Calculated properties

Ta3Nb3C2B4 (space group P-3m1) / rev-vdW-DF2 (remark: doubtful: it includes the strain energy of another functional's geometry) / ΔE_f: -0.68 eV atom⁻¹
ZnCdPbO3 (space group P4mm), at 1.5 GPa / r2SCAN+rVV10 / cell length a: 4.029 Å / lattice constant c: 11.21 Å / theoretical density: 7.904 g/cm³ / mean nearest-neighbour distance: 2.149 Å / min. O–1NN distance: 2.042 Å / maximum distance from O to its first-shell neighbors: 2.348 Å
NiSi2 (space group P-3m1, #164) / PBEsol / theoretical density: 5.112 g/cm³ / mean nearest-neighbour distance: 2.349 Å / cell length a: 2.851 Å / lattice constant c: 5.300 Å / mean Si-site bond distance (CN = 3): 2.349 Å; vs experiment: NiSi2 (cubic, Fm-3m): density 4.803 g/cm³
AgCuAl3 (space group Cm, #8), [100] axis strained uniaxially by +0.8% / PBEsol / N(E) within ~0.2 eV of E_F: 0.323 states/eV per atom / strain energy: 0.218 meV atom⁻¹ / axial stress under uniaxial loading (tensile positive): 0.533 GPa
thortveitite-type In2Ge2O7, under 6 GPa pressure / rSCAN / calculated bandgap: 2.91 eV; vs experiment: In2Ge2O7 (C2/m) at ambient pressure: band gap 4.43 eV
GaAl2PAs2 (space group P3m1, #156), biaxially strained by +1.5% in the (0001) plane / GFN1-xTB (tight binding) / strain energy: 4.202 meV atom⁻¹ / direction-averaged in-plane stress σ_ip (positive for tension): 1.927 GPa
Li2Ta2P3Cl3 (space group Amm2) / MACE-MPA-0 (machine-learned potential) (remark: doubtful: it relaxed to a cell whose proportions differ from the given one's by over 8%) / lowest zone-centre optic mode frequency (negative when imaginary): 33.24 cm-1
cubic GeS (space group Fm-3m, #225) / PBEsol / V/N: 19.0 Å³/atom; vs experiment: GeS (Pnma): volume 20.48 Å³/atom (diffraction)
ZnTe (space group F-43m, #216), [110] axis strained uniaxially by -4.5% / Stillinger-Weber (force field) / V/N: 28.0 Å³/atom; vs experiment: unstrained ZnTe (F-43m): volume 28.22 Å³/atom (diffraction)
SrZr3O6 (space group R32, #155), under 15 GPa pressure / PBEsol / V/N: 12.0 Å³/atom
ScCu2AlO4 (space group P-3m1, #164) / PBE (remark: doubtful) / harmonic average of the effective mass of holes over crystal directions: 1.441 m_0
AlInN2 (space group P-4m2, #115) / GW (G₀W₀@PBE) / calculated bandgap: 1.87 eV; vs experiment: Al0.5In0.5N (alloy, wurtzite, P63mc): optical gap 2.56 eV (film, sputtered on sapphire, degenerate n-type 10^20-10^21 cm-3, Burstein-Moss shifted)
Al3P2As (space group P3m1, #156), ε = +1.5% along [0001], all other strain components zero / GFN1-xTB (tight binding) / lowest zone-centre optic mode frequency (negative when imaginary): 61.59 cm-1
Pt2NCl (space group P-4m2, #115), +1.6% equibiaxial strain in (001), other strain components zero / PBEsol / lowest zone-centre optic mode frequency (negative when imaginary): 100.6 cm-1
InGaN2 (space group P3m1, #156), [0001]–[1-100] shear strain: +3.6% / LDA (remark: without LO-TO splitting) / highest-frequency Γ mode without LO–TO splitting: 668 cm-1
CaCdPF (space group P4/nmm, #129) / LDA / ΔE_f: -1.87 eV atom⁻¹
SrBaRu2O6 (space group P4/mmm, #123) / PBEsol / N(E) within ~0.2 eV of E_F: 0.520 states/eV per atom / DOS spin polarization near E_F: 5.55 % / max. atomic spin moment m_s: 1.148 Bohr magnetons
Pb2ZrTiO6 (space group P4/mmm) / PBE (remark: doubtful) / harmonic average of the effective mass of holes over crystal directions: 0.468 m_0
Zr2Cd (space group I4/mmm, #139) / LDA (remark: doubtful: it includes the strain energy of another functional's geometry) / ΔE_f: -0.16 eV atom⁻¹
LiV5Cu6O12 (space group C2, #5) / PBE+U / ΔE_f: -1.63 eV atom⁻¹
BaFe2TiO6 (space group R3) / PBE / V/N: 12.2 Å³/atom
Ti4Cr2Ag3O13 (space group C2/m, #12) / PBE+U / magnetization M: 0.23 Bohr magnetons per atom
MgNiClBr3, 2D slab / WC / valence band maximum below the vacuum level: 6.19 eV
GaAlAs2 (space group P3m1, #156), ordering with P3m1 symmetry, 17% of pairs unlike / PBE / calculated bandgap: 0.69 eV